## LiBiWO$_6$ (space group Imma)
r²SCAN results
cell parameter a: 7.356 angstrom
b-axis lattice constant: 7.397 angstrom
unit-cell parameter c: 10.48 angstrom
density: 5.776 g/cm3
mean nearest-neighbour distance: 2.004 angstrom

## RuCrCN (space group P6$_3$mc), under 7.5 GPa
r²SCAN results
cell parameter a: 2.776 angstrom
unit-cell parameter c: 10.72 angstrom
density: 8.309 g/cm3
mean nearest-neighbour distance: 1.987 angstrom
shortest C–neighbor distance in the first coordination shell: 2.049 angstrom
longest C bond length in the first coordination shell: 2.113 angstrom

## In$_2$SeS (space group Pmn2$_1$), under 2 GPa
GGA-PBE results
cell parameter a: 4.065 angstrom
b-axis lattice constant: 4.460 angstrom
unit-cell parameter c: 10.94 angstrom
density: 5.702 g/cm3
mean nearest-neighbour distance: 2.586 angstrom

## SrCuSb (space group P6$_3$/mmc), +3% isotropic strain within the (0001) plane
r²SCAN results
cell parameter a: 4.649 angstrom
unit-cell parameter c: 8.718 angstrom
density: 5.554 g/cm3
mean nearest-neighbour distance: 2.942 angstrom
shortest Sb–neighbor distance in the first coordination shell: 2.684 angstrom
longest Sb bond length in the first coordination shell: 2.684 angstrom
measured: unstrained SrCuSb (P63/mmc): a = 4.52, c = 8.81 Å (single crystal, single-crystal X-ray photographs)

## MnFeNi6 (space group P4/mmm), -2.4% biaxial strain in the (110) plane
GGA-PBE results
cell parameter a: 3.547 angstrom
unit-cell parameter c: 6.940 angstrom
density: 8.811 g/cm3
mean nearest-neighbour distance: 2.455 angstrom
shortest Ni–neighbor distance in the first coordination shell: 2.455 angstrom
longest Ni bond length in the first coordination shell: 2.560 angstrom

## A15 Ti$_3$Ir (space group Pm$\bar{3}$n)
GGA-PBE results
cell parameter a: 5.016 angstrom
density: 8.837 g/cm3
mean nearest-neighbour distance: 2.582 angstrom
shortest Ti–neighbor distance in the first coordination shell: 2.508 angstrom
longest Ti bond length in the first coordination shell: 3.072 angstrom
measured: a = 5.007 Å (Cr3Si type (A15))

## W$_2$MoSi$_6$ (space group C2/m), -1.5% uniaxial deformation along [100]
GGA-PBEsol results
cell parameter a: 8.324 angstrom
b-axis lattice constant: 3.208 angstrom
unit-cell parameter c: 9.602 angstrom
density: 8.822 g/cm3
mean nearest-neighbour distance: 2.566 angstrom
shortest Si–neighbor distance in the first coordination shell: 2.556 angstrom

## RhCoPt$_2$ (space group C2/m), -1% uniaxial deformation along [001]
GGA-PBEsol results
cell parameter a: 8.920 angstrom
b-axis lattice constant: 2.705 angstrom
unit-cell parameter c: 4.614 angstrom
density: 16.75 g/cm3
mean nearest-neighbour distance: 2.659 angstrom
shortest Pt–neighbor distance in the first coordination shell: 2.654 angstrom

## GaInAsSb (space group R3m)
DFT-LDA results
cell parameter a: 4.277 angstrom
unit-cell parameter c: 20.93 angstrom
density: 5.726 g/cm3
mean nearest-neighbour distance: 2.525 angstrom
shortest In–neighbor distance in the first coordination shell: 2.620 angstrom
longest In bond length in the first coordination shell: 2.797 angstrom

## In$_3$GaTe$_4$ (space group I422), under 0.5 GPa
GGA-PBE results
cell parameter a: 8.374 angstrom
unit-cell parameter c: 7.138 angstrom
density: 6.134 g/cm3
mean nearest-neighbour distance: 3.019 angstrom

## AuCuAl$_4$ (space group I422), +1% uniaxial deformation along [001]
GGA-PBEsol results
cell parameter a: 6.139 angstrom
unit-cell parameter c: 5.117 angstrom
density: 6.345 g/cm3
mean nearest-neighbour distance: 2.623 angstrom
shortest Al–neighbor distance in the first coordination shell: 2.655 angstrom
longest Al bond length in the first coordination shell: 2.666 angstrom

## PbSnAs$_2$ (space group R3m), under 2 GPa
PBE+D3(BJ) results
cell parameter a: 4.089 angstrom
unit-cell parameter c: 25.88 angstrom
density: 6.325 g/cm3
mean nearest-neighbour distance: 2.639 angstrom
shortest Pb–neighbor distance in the first coordination shell: 2.754 angstrom
longest Pb bond length in the first coordination shell: 2.754 angstrom

## Zr$_3$WGe$_3$Si$_5$ (space group P2)
GGA-PBE results
cell parameter a: 5.059 angstrom
b-axis lattice constant: 8.688 angstrom
unit-cell parameter c: 5.139 angstrom
density: 6.886 g/cm3
mean nearest-neighbour distance: 2.649 angstrom
β (conventional cell): 119.4 degrees

## Pt$_3$Pb$_2$TeS (space group R3m), +1.5% isotropic strain within the (0001) plane
GGA-PBE results
remark: doubtful
cell parameter a: 6.404 angstrom
unit-cell parameter c: 14.32 angstrom
shortest Te–neighbor distance in the first coordination shell: 2.595 angstrom
longest Te bond length in the first coordination shell: 2.595 angstrom

## CuInO$_2$ (space group P4mm), under 6 GPa
GGA-PBEsol results
cell parameter a: 3.897 angstrom
mean nearest-neighbour distance: 2.063 angstrom
shortest Cu–neighbor distance in the first coordination shell: 1.950 angstrom
longest Cu bond length in the first coordination shell: 1.950 angstrom

## PtAgCu$_2$ (space group P2/m), -1% isotropic strain within the (001) plane
GGA-PBEsol results
cell parameter a: 4.457 angstrom
b-axis lattice constant: 2.737 angstrom
unit-cell parameter c: 4.766 angstrom
density: 13.06 g/cm3
mean nearest-neighbour distance: 2.615 angstrom
shortest Pt–neighbor distance in the first coordination shell: 2.615 angstrom

## LiIrGa$_2$ (space group Fm$\bar{3}$m)
GGA-PBEsol results
cell parameter a: 6.033 angstrom
density: 10.24 g/cm3
mean nearest-neighbour distance: 2.612 angstrom
measured: a = 6.004 Å (diffraction)

## Mg$_3$Mn$_4$O$_7$ (space group Immm), -3.6% isotropic strain within the (100) plane
GGA-PBEsol results
cell parameter a: 3.132 angstrom
b-axis lattice constant: 4.107 angstrom
unit-cell parameter c: 20.71 angstrom
density: 5.045 g/cm3
mean nearest-neighbour distance: 2.054 angstrom
shortest Mg–neighbor distance in the first coordination shell: 2.053 angstrom

## Cr2O3 (space group R-3c), -0.5% biaxial strain in the (11-20) plane
GGA-PBEsol results
cell parameter a: 4.836 angstrom
unit-cell parameter c: 13.67 angstrom
density: 5.443 g/cm3
mean nearest-neighbour distance: 1.934 angstrom
shortest O–neighbor distance in the first coordination shell: 1.933 angstrom
longest O bond length in the first coordination shell: 1.998 angstrom
measured: unstrained Cr2O3 (D5_1 type (corundum), R-3c): a = 4.95, c = 13.61 Å; unstrained Cr2O3 (R-3c): density = 5.21 g/cm³ (specific gravity)

## ZrTaNb$_4$N$_6$ (space group P3m1)
GGA-PBE results
cell parameter a: 3.150 angstrom
unit-cell parameter c: 15.35 angstrom
density: 9.162 g/cm3
mean nearest-neighbour distance: 2.211 angstrom
shortest Zr–neighbor distance in the first coordination shell: 2.265 angstrom
longest Zr bond length in the first coordination shell: 2.291 angstrom

## SrCu2As2 (space group P-3m1), +2.4% biaxial strain in the (0001) plane
r²SCAN results
cell parameter a: 4.151 angstrom
unit-cell parameter c: 7.006 angstrom
density: 5.790 g/cm3
mean nearest-neighbour distance: 2.555 angstrom
shortest Cu–neighbor distance in the first coordination shell: 2.408 angstrom
longest Cu bond length in the first coordination shell: 2.455 angstrom

## BeSnCTe (space group I212121), at 4.5 GPa
r²SCAN results
cell parameter a: 5.072 angstrom
b-axis lattice constant: 5.162 angstrom
unit-cell parameter c: 11.27 angstrom
density: 6.016 g/cm3
mean nearest-neighbour distance: 2.121 angstrom
shortest Te–neighbor distance in the first coordination shell: 2.594 angstrom

## LiBeN (space group P2$_1$/c)
GGA-PBEsol results
cell parameter a: 4.516 angstrom
b-axis lattice constant: 4.714 angstrom
unit-cell parameter c: 5.792 angstrom
density: 1.978 g/cm3
mean nearest-neighbour distance: 1.768 angstrom
β (conventional cell): 125.3 degrees

## Sn$_2$SeTe (space group Amm2), -3% isotropic strain within the (001) plane
rev-vdW-DF2 results
cell parameter a: 4.312 angstrom
b-axis lattice constant: 4.262 angstrom
unit-cell parameter c: 12.16 angstrom
density: 6.599 g/cm3
mean nearest-neighbour distance: 2.868 angstrom
shortest Te–neighbor distance in the first coordination shell: 2.989 angstrom